DFT results

## YSc4N5 (#166), (0001)-plane biaxial strain: -4.5%
DFT (PBEsol) results
strain normal to the (0001) plane: 2.181 %

## NaCl-type hafnium carbide
DFT (LDA) results
formation energy: -1.0 eV per atom
expt.: formation enthalpy = -230.3 kJ/mol (B1, 298 K)

## PbInO3 (Pm-3m)
MACE-MPA-0 (machine-learned potential) results
elastic Debye temperature: 284.3 K

## GeSn5N8 (#6)
PET-MAD-S 1.6 (machine-learned potential) results
formation energy: 0.2 eV per atom

## FeCo (#166)
DFT (PBEsol) results
mean Fermi velocity: 2.910 10⁵ m/s
largest spin moment on one atom: 2.439 μB
expt.: FeCo (ordered CsCl type, Pm-3m): ordered moment = 3.05 μB (for Fe, approximate)

## wurtzite gallium phosphide (#186), (10-10)-plane biaxial strain: +1.6%
DFT (LDA) results
calculated smallest direct gap: 1.109 eV
expt.: GaP (P63mc): band gap = 2.19 eV (nanostructure, film, 10 K, photoluminescence excitation)

## Ga3P2N (#36), +2.4% [001] uniaxial strain
GLLB-SC results
mean electron effective mass: 0.38 electron masses

## Mn3Ir (#194)
PW91 results
calculated band gap: 0.0 eV
expt.: Mn3Ir (L12 (AuCu3 type), Pm-3m): band gap = 0 eV (metallic, no gap)

## Na3ZnCl5 (#140)
HSE06@PBE results
calculated band gap: 5.0 eV

## CdSiN2 (#160), under 16 GPa pressure
DFT (PBE) results
change in volume: -9.181 %

## Ti2CuZnSi4 (P-4m2)
PET-OMAD-S (machine-learned potential) results
shear modulus (Hill average): 82.89 GPa
Young's modulus (Hill average): 204.6 GPa
elastic constant C11: 227.4 GPa
elastic constant C12: 109.8 GPa
elastic constant C13: 79.29 GPa
elastic constant C33: 179.3 GPa

## In2Ga2SeTe3 (#42), (001)-plane biaxial strain: -1.2%
DFT (PBE) results
lowest optical phonon at the zone centre (negative if imaginary): -69.52 cm⁻¹

## HfSnTe3S (Pm), +1.5% shear strain between [010] and [100]
optB86b-vdW results
remark: doubtful
density of states within about 0.2 eV of the Fermi level: 0.224 states/eV per atom

## SrC2N2S2 (#15), -2.4% strain along [010], no Poisson relaxation
DFT (PBEsol) results
mean distance to the nearest neighbour: 1.518 Å
shortest distance from C to its first shell of neighbours: 1.188 Å
longest distance from C to its first shell of neighbours: 1.188 Å

## NbSTe (#216)
DFT (PBEsol) results
density: 5.857 g/cm³
mean distance to the nearest neighbour: 2.571 Å
lattice constant a: 10.46 Å
mean distance from the Nb site to its 3 nearest neighbours: 2.414 Å

## Pb2STe (#12), +1.5% [001] uniaxial strain
DFT (PBEsol) results
mean electron effective mass: 0.12 electron masses

## TaWC2 (R-3m), +1.6% uniaxial strain along [1-100], other dimensions held
PET-OMat-S (machine-learned potential) results
energy relative to the unstrained cell: 4.946 meV/atom
uniaxial stress, positive in tension: 8.766 GPa

## CaLa2Se4 (I-42d)
WC results
calculated band gap: 1.8 eV

## MgZnHgTe3 (#44), (001)-plane biaxial strain: +2%
DFT (r2SCAN) results
lattice constant a: 4.595 Å
lattice constant b: 4.611 Å
lattice constant c: 18.67 Å
density: 5.651 g/cm³
mean distance to the nearest neighbour: 2.751 Å
shortest distance from Hg to its first shell of neighbours: 2.839 Å

## ZrWN2 (R-3m)
DFT (PBEsol) results
density: 11.67 g/cm³
mean distance to the nearest neighbour: 2.194 Å
lattice constant a: 3.154 Å
lattice constant c: 15.03 Å
mean distance from the Zr site to its 6 nearest neighbours: 2.242 Å

## BaAuBi (#194), under 1 GPa pressure
B3LYP results
calculated band gap: 0.0 eV

## NbWO4 (Cmmm)
DFT (PBEsol) results
formation energy: -2.3 eV per atom

## CdBr2, sheet, on the lattice of CdCl2
DFT (PBE) results
remark: without LO-TO splitting
highest zone-center phonon frequency: 187 cm⁻¹

## wurtzite indium antimonide
DFT (LDA) results
remark: doubtful
elastic constant C44: 17.32 GPa
Poisson's ratio (Hill average): 0.311
Vickers hardness (empirical estimate): 3.084 GPa
longitudinal speed of sound in a polycrystal: 3.575 km/s
transverse speed of sound in a polycrystal: 1.874 km/s
elastic Debye temperature: 193.1 K
expt.: InSb (F-43m): longitudinal speed of sound = 3.7 km/s, transverse speed of sound = 1.91 km/s (293 K); InSb (sphalerite, F-43m): Poisson's ratio = 0.27; InSb (zincblende, F-43m): Knoop hardness = 223 kgf/mm², or 2.19 GPa (300 K), Debye temperature = 200 K (from elastic constants)

## MoWS6 (#99)
DFT (LDA) results
remark: doubtful: it includes the strain energy of another functional's geometry
formation energy: -0.1 eV per atom

## cubic BaMoO3, under 10 GPa pressure
DFT (r2SCAN) results
volume: 13 Å³ per atom

## PdNi3Si4 (#6)
PET-OMat-S (machine-learned potential) results
shear modulus (Hill average): 60.41 GPa
Young's modulus (Hill average): 160.7 GPa
Poisson's ratio (Hill average): 0.330
longitudinal speed of sound in a polycrystal: 6.119 km/s
transverse speed of sound in a polycrystal: 3.080 km/s
elastic Debye temperature: 438.8 K

## AuCuSn2 (#164), +3% [1-100] uniaxial strain
DFT (PBE) results
density of states within about 0.2 eV of the Fermi level: 0.322 states/eV per atom

## Mo3TaS6Se2 (#156)
PBE+D3(BJ) results
density of states within about 0.4 eV of the Fermi level: 0.180 states/eV per atom

## CdZnS2 (P3m1)
PBEsol+D3(BJ) results
calculated band gap: 1.3 eV

## AlB4N4P (Cm)
rev-vdW-DF2 results
lattice constant a: 16.41 Å
lattice constant b: 2.725 Å
lattice constant c: 5.075 Å
density: 2.319 g/cm³
mean distance to the nearest neighbour: 1.507 Å
β of the conventional cell: 97.35 °

## MnCoNiGe (#216)
DFT (PBE) results
density: 8.404 g/cm³
mean distance to the nearest neighbour: 2.506 Å
lattice constant a: 5.787 Å
mean distance from the Ge site to its 8 nearest neighbours: 2.506 Å